Computed values

C2N3Ti5 in C2/m, No. 12, oxygen substitutional on carbon, sublattice concentration 1/6 by WC -> average DOS within approximately ±0.4 eV of the Fermi level 0.345 states/eV per atom
Au3Li in Pm-3m, (111) surface, 11.5 Å film by r²SCAN+D3(BJ) (remark: doubtful) -> average DOS within approximately ±0.2 eV of the Fermi level 0.382 states/eV per atom
PtNiGeSi in Pmn21 by DFT-PBEsol -> average DOS within approximately ±0.2 eV of the Fermi level 0.266 states/eV per atom
Ga2O3, thin film exposing the (100) face, around 12 angstroms thick, outermost gallium swapped out for aluminum by HSE06@PBE -> calculated direct gap E_g,dir 4.333 eV
Si8TaW2Zr in C222, No. 21 by DFT (r2SCAN) -> enthalpy of formation -0.31 eV/atom
GaInS3 in Cm, No. 8, (010) facet, t_film = 7.7 Å by DFT-PBE -> conduction band minimum below the vacuum level 4.41 eV
sinoite (N2OSi2), (110) facet, t_film = 18.7 Å by DFT (LDA) -> conduction band minimum below the vacuum level 3.24 eV
GeO4Ti in Cmmm, No. 65, (010) facet, t_film = 13.0 Å by DFT (r2SCAN) -> conduction band minimum below the vacuum level 6.36 eV
AlAs4Ga4Sb in Cm, No. 8 by DFT (r2SCAN) -> density ρ 5.051 g/cm^3, ⟨d_NN⟩ 2.472 Å, lattice parameter along the a axis 21.18 Å, unit-cell parameter b 4.079 Å, c-axis length 5.754 Å, β angle of the conventional unit cell 105.8 °
O3Sc2 in R-3c, No. 167, (0001) facet, t_film = 9.4 Å by DFT-PBEsol -> ⟨d_NN⟩ 2.017 Å, distance between the top and bottom atomic planes of the slab 7.020 Å, minimum distance between any two atoms 1.940 Å
CoPt2Si6 in Immm, No. 71 by PET-OMat-S (machine-learned potential) -> bulk modulus B_0 154 GPa
MnP-type NiSi, (100) facet, t_film = 7.8 Å by DFT-PBE -> average DOS within approximately ±0.2 eV of the Fermi level 0.517 states/eV per atom
FeMnV2 in P4/mmm, No. 123, (110) facet, t_film = 4.0 Å by DFT-PBEsol (remark: doubtful) -> ⟨d_NN⟩ 2.286 Å, distance between the top and bottom atomic planes of the slab 1.956 Å, minimum distance between any two atoms 2.284 Å
Li2NbO6Ta in R-3, No. 148, (11-20) facet, t_film = 5.2 Å by DFT-PBE (remark: doubtful: the cells may differ in a second way, such as a distortion that only some of them made, so their differences needn't come from the stated change) -> ionization energy 6.64 eV
HfO8TiZr2 in I-42m, No. 121, vanadium substitutional on hafnium, sublattice concentration 1/5 by r²SCAN+D3(BJ) (remark: doubtful: it includes the strain energy of another functional's geometry) -> energy of substitution 5.12 eV
Ca2CdPd in Amm2, No. 38 by PET-OMat-S (machine-learned potential) -> bulk modulus B_0 36 GPa
NbSe8Ta in P422, No. 89, (100) facet, t_film = 6.0 Å by DFT-PBE -> E_vac − E_F 4.47 eV
Al4CoCu2Ir in Cmm2, No. 35, neutral cobalt vacancy, 32-atom supercell by DFT-PBE -> average DOS within approximately ±0.4 eV of the Fermi level 0.188 states/eV per atom
Ge3O8Si in C2, No. 5 by HSE06@PBE -> calculated largest spacing between adjacent energy levels near the Fermi level 5.765 eV, calculated energy separation between the highest filled and lowest empty states 5.765 eV
Pt2SSe2Te in Cm, No. 8 by DFT-PBE -> volume per atom 22.2 Å3/atom
FeNiSnZn in P4mm, No. 99, (110) facet, t_film = 4.3 Å by WC -> average DOS within approximately ±0.2 eV of the Fermi level 0.807 states/eV per atom, spin polarisation of the electronic states near the Fermi level -30.02 %, largest on-site spin moment 2.630 μ_B
BiPd in P63/mmc, No. 194, (11-20) facet, t_film = 10.7 Å by DFT-PBEsol -> ⟨d_NN⟩ 2.762 Å, distance between the top and bottom atomic planes of the slab 8.517 Å, minimum distance between any two atoms 2.708 Å
AsCaFe2P in I4mm, No. 107, neutral phosphorus vacancy, 25-atom supercell by DFT-PBEsol -> average DOS within approximately ±0.4 eV of the Fermi level 0.685 states/eV per atom, spin polarisation of the electronic states near the Fermi level -14.50 %, total spin magnetic moment of the cell 4.758 μ_B, largest on-site spin moment 1.616 μ_B
TiTaVMoSi8 in Pmm2 by DFT-PBE -> volume per atom 14.2 Å3/atom
PtS2, neutral platinum vacancy in a sheet, 36-atom supercell by hybrid DFT (HSE06) -> ionization energy 6.04 eV
3R-MoTe2 by hybrid DFT (HSE06) -> calculated largest spacing between adjacent energy levels near the Fermi level 1.185 eV, calculated energy separation between the highest filled and lowest empty states 1.185 eV; vs experiment: MoTe2 (2H, P63/mmc): band gap = 0.88 eV (300 K, infrared measurement at ambient conditions)
Al2CoCu in P4/mmm, No. 123 by DFT-PBEsol -> lattice parameter along the a axis 2.841 Å, c-axis length 5.975 Å
In2AlP2Sb in Imm2, (010) surface, 10.6 Å film by DFT (r2SCAN) -> ionization energy 4.83 eV
CSi in P3m1, No. 156, nitrogen substitutional on carbon (site 4 of 5), 5% N substitution by DFT (r2SCAN) (remark: doubtful) -> total spin magnetic moment of the cell 0.126 μ_B, largest on-site spin moment 0.006 μ_B
Al3As2P in I-4m2, No. 119, (100) facet, t_film = 3.9 Å by HSE06@PBE -> calculated band gap 2.70 eV
zincblende CdS, (110) facet, t_film = 14.4 Å by DFT-PBEsol -> conduction band minimum below the vacuum level 4.57 eV; vs experiment: CdS (P63mc): electron affinity = 4.5 eV (approximate value)
As2BaGa2 in P21/c, No. 14, (010) facet, t_film = 4.9 Å by PET-MAD-S 1.6 (machine-learned potential) -> surface energy 0.71 J/m^2